rSCAN gives FeCo$_{2}$Ga in Fm-3m ((001) biaxial strain, ε = +2.4%) a net magnetic moment μ of 1.32 Bohr magnetons per atom. In experiments on unstrained FeCo2Ga (Fm-3m), the saturation moment per atom is 1.26 μB. BEEF-vdW predicts that Fe$_{3}$N$_{2}$ in I4/mmm ([100] axis strained by +1.5%, remaining dimensions unchanged) (remark: not the ground state) has a net magnetic moment μ of 0.00 Bohr magnetons per atom. DFT-PBEsol gives Ti$_{3}$Zn$_{2}$Cd in Cmmm (using the Ti$_{3}$Zn$_{2}$Ga cell parameters) a net magnetic moment μ of 0.02 Bohr magnetons per atom. PBEsol+SOC gives TiCrSi$_{3}$C$_{5}$ in P3m1 a net magnetic moment μ of 0.20 Bohr magnetons per atom.